{"compound": "C14 Laves phase Fe2Ta", "method": "r²SCAN", "formation energy [eV per atom]": -0.1, "experimental value": "formation enthalpy = -57.8 kJ/mol, or -0.2 eV/atom"}
{"compound": "SrHI3O9", "space_group": "P21/c", "method": "vdW-DF3-opt2", "volume [Å³ per atom]": 14}
{"compound": "KAg11V4O16", "space_group": "Pbca", "method": "RPBE", "remark": "it relaxed far from the starting structure", "lattice constant a [Å]": 10.774, "lattice constant b [Å]": 21.351, "lattice constant c [Å]": 11.127}
{"compound": "NaBrO3", "space_group": "P213", "system": "using r2SCAN+D4 cell and atomic positions", "method": "r²SCAN", "electronic permittivity": 2.70}
{"compound": "RbYTe2O6", "space_group": "Pnma", "method": "r²SCAN", "lattice constant a [Å]": 13.821, "lattice constant b [Å]": 6.062, "lattice constant c [Å]": 8.679, "experimental value": "a = 13.728, b = 6.041, c = 8.632 Å (298 K, diffraction, on the paper's own axes)"}
{"compound": "As2O5", "space_group": "P212121", "method": "PBE", "formation energy [eV per atom]": -1.1, "experimental value": "formation enthalpy = -924.9 kJ/mol"}
{"compound": "magnesite (MgCO3)", "space_group": "R-3c", "method": "LDA", "volume [Å³ per atom]": 9, "experimental value": "volume = 9.32 Å³/atom (diffraction)"}
{"compound": "half-Heusler SnNiZr", "space_group": "F-43m", "method": "optB86b-vdW", "formation energy [eV per atom]": -0.7}
{"compound": "CuBiOSe", "space_group": "P4/nmm", "method": "B3LYP", "volume [Å³ per atom]": 18}
{"compound": "fluorite CdF2", "method": "r2SCAN+D3", "highest phonon at Γ with LO-TO splitting [cm⁻¹]": 392, "LO phonon at Γ [cm⁻¹]": 392, "experimental value": "zone-centre LO phonon = 394 cm⁻¹ (fluorite, F1u mode, infrared)"}
{"compound": "spinel Co3O4", "method": "r²SCAN", "remark": "the highest polar mode's", "TO phonon at Γ [cm⁻¹]": 653}
{"compound": "rutile GeO2", "method": "RPBE", "isotropic shear modulus [GPa]": 116, "isotropic Young's modulus [GPa]": 287, "isotropic Poisson's ratio": 0.236, "elastic constant C11 [GPa]": 232, "elastic constant C12 [GPa]": 115, "elastic constant C13 [GPa]": 141, "experimental value": "shear modulus = 150 GPa (tetragonal), Young's modulus = 378 GPa (tetragonal, isotropic average), Poisson's ratio = 0.26 (tetragonal, isotropic average), C11 = 337.2 GPa (rutile structure, 298 K), C12 = 188.2 GPa (single crystal, ultrasonics), C13 = 187.4 GPa (rutile structure, 298 K)"}
{"compound": "cubic SrTiO3", "space_group": "Pm-3m", "method": "HSE06", "isotropic shear modulus [GPa]": 125, "isotropic Young's modulus [GPa]": 308, "isotropic Poisson's ratio": 0.235, "elastic constant C11 [GPa]": 356, "elastic constant C12 [GPa]": 112, "elastic constant C13 [GPa]": 112, "experimental value": "shear modulus = 116.8 GPa, Young's modulus = 285 GPa, Poisson's ratio = 0.23, C11 = 315.6 GPa (single crystal, 300 K), C12 = 104 GPa (cubic perovskite, resonant ultrasound spectroscopy)"}
{"compound": "calcite-type FeBO3", "space_group": "R-3c", "method": "rev-vdW-DF2", "lattice constant a [Å]": 4.641, "lattice constant c [Å]": 14.430, "experimental value": "a = 4.626, c = 14.493 Å (rhombohedral calcite structure, single crystal)"}
{"compound": "corundum-type Ta2Mg4O9", "method": "r2SCAN0", "calculated least direct gap [eV]": 7.18}
{"compound": "InBr", "space_group": "Cmcm", "method": "r2SCAN+D3", "electronic permittivity": 7.31, "experimental value": "electronic permittivity = 6.5"}
{"compound": "Ti3O7H2", "space_group": "C2/m", "method": "rev-vdW-DF2", "volume [Å³ per atom]": 12, "experimental value": "volume = 11.31 Å³/atom (300 K, diffraction)"}
{"compound": "Lu7CsSe11", "space_group": "Cmce", "system": "lattice parameters and atomic positions from r2SCAN+rVV10", "method": "G₀W₀@HSE06", "calculated band gap [eV]": 3.0}
{"compound": "cubic BaSnO3", "space_group": "Pm-3m", "method": "PBEsol", "remark": "of the electrons alone, at long wavelengths", "refractive index": 2.23, "birefringence": 0.000, "experimental value": "refractive index = 2.07 (single crystal, at 800 nm, melt-grown, ellipsometry)"}
{"compound": "Fe2BP3O12", "space_group": "P63/m", "method": "r2SCAN+D4", "calculated band gap [eV]": 2.3}
{"compound": "KI", "space_group": "Fm-3m", "method": "LAK", "lattice constant a [Å]": 7.049, "experimental value": "a = 7.07 Å"}
{"compound": "TbRbSe2", "space_group": "R-3m", "system": "lattice parameters and atomic positions from r2SCAN+rVV10", "method": "G₀W₀@PBE", "remark": "4f levels left out", "calculated least direct gap [eV]": 4.04}
{"compound": "Pb2RbBr5", "space_group": "I4/mcm", "method": "HSEsol", "calculated band gap [eV]": 3.8, "experimental value": "optical gap = 3.51 eV (tetragonal layered, powder, optical absorption spectroscopy)"}
{"compound": "Pb2V2O11Se2", "space_group": "P-1", "system": "r2SCAN-optimized structure", "method": "DD-RSH-CAM with spin-orbit coupling", "calculated least direct gap [eV]": 4.69}